DFT results

At the r2SCAN+rVV10 level, Br₄S₂Tl₂U (C2/m) shows a V/N of 30.7 Å³ per atom. According to r2SCAN meta-GGA, CaLa5In3 (P-62m) has a V/N of 32.9 Å³ per atom. At the r2SCAN meta-GGA level, F₉SnTl₃Zn₂ (P-3m1) shows a V/N of 15.9 Å³ per atom. According to r2SCAN meta-GGA, Fe₃NiP₄ (Pm) has a V/N of 11.6 Å³ per atom. At the r2SCAN meta-GGA level, La₂Rh₄Sn₃Y (P-4m2) shows a V/N of 22.4 Å³ per atom. According to r2SCAN+rVV10, C₈H₈Cd₂N₁₆ (P2₁/c) has a V/N of 10.9 Å³ per atom. In the lab, it shows a volume of 11.20 Å³/atom (293 K, diffraction). According to r2SCAN meta-GGA, Sc4P3 (I-43d) has a V/N of 17.8 Å³ per atom. According to r2SCAN meta-GGA, CrPtV₆ (Amm2) has a V/N of 13.2 Å³ per atom. At the r2SCAN meta-GGA level, Li₄MnPu₃Se₈ (R-3m) shows a V/N of 23.1 Å³ per atom. At the r2SCAN meta-GGA level, AgMn₂Pd₆ (C2/m) shows a V/N of 15.2 Å³ per atom. At the r2SCAN meta-GGA level, GdSc3(BO3)4 (P-1) shows a V/N of 10.6 Å³ per atom. At the r2SCAN meta-GGA level, Ga₈In₆Sn (R-3) shows a V/N of 23.6 Å³ per atom. According to r2SCAN+rVV10, Ba₂S₃Sr (Immm) has a V/N of 30.9 Å³ per atom. According to r2SCAN meta-GGA, Ga₃NiTi₁₂ (Pmmm) has a V/N of 15.8 Å³ per atom. At the r2SCAN meta-GGA level, Pt₉Sc₂Zn (P4/mmm) shows a V/N of 15.4 Å³ per atom. According to r2SCAN meta-GGA, C₂N₂TaZr₃ (R-3m) has a V/N of 12.0 Å³ per atom. According to r2SCAN meta-GGA, AuOTeY (P4/nmm) has a V/N of 20.3 Å³ per atom. At the r2SCAN+rVV10 level, Ba₂SeTe (R3m) shows a V/N of 39.5 Å³ per atom. At the r2SCAN meta-GGA level, NTi₃Zn (P6₃/mmc) shows a V/N of 13.6 Å³ per atom. According to r2SCAN meta-GGA, Ti4Mn5Al (P4/mmm) has a V/N of 13.9 Å³ per atom. At the r2SCAN meta-GGA level, Au₃InPd (Cmcm) shows a V/N of 17.5 Å³ per atom. At the r2SCAN meta-GGA level, C₂HfSn₂Ti₃ (P3m1) shows a V/N of 15.5 Å³ per atom. At the r2SCAN+rVV10 level, SeI2Br6 (C2/c) shows a V/N of 35.8 Å³ per atom. According to r2SCAN+U, CuO₁₄Po₂S₂Yb₂ (P-1) has a V/N of 14.2 Å³ per atom. According to r2SCAN+U, BiMn₂O₆Tl (R3) has a V/N of 12.0 Å³ per atom. At the r2SCAN meta-GGA level, MgN₃Zr₂ (Pnma) shows a V/N of 11.6 Å³ per atom. At the r2SCAN meta-GGA level, Co₃Fe₂Ni (Cmmm) shows a V/N of 11.2 Å³ per atom. At the r2SCAN+rVV10 level, Cr₂HfK₃Se₆ (C2/m) shows a V/N of 24.5 Å³ per atom. According to r2SCAN meta-GGA, Ni₁₂Pd₂Si₇ (P-6) has a V/N of 11.3 Å³ per atom. At the r2SCAN+U+rVV10 level, RbK2Cu2Cl7 (I4/mmm) shows a V/N of 24.2 Å³ per atom. At the r2SCAN+U level, CrO₇P₂ (P2₁/c) shows a V/N of 12.5 Å³ per atom. At the r2SCAN+U level, Ag₂AlCuO₄ (P2/m) shows a V/N of 11.3 Å³ per atom.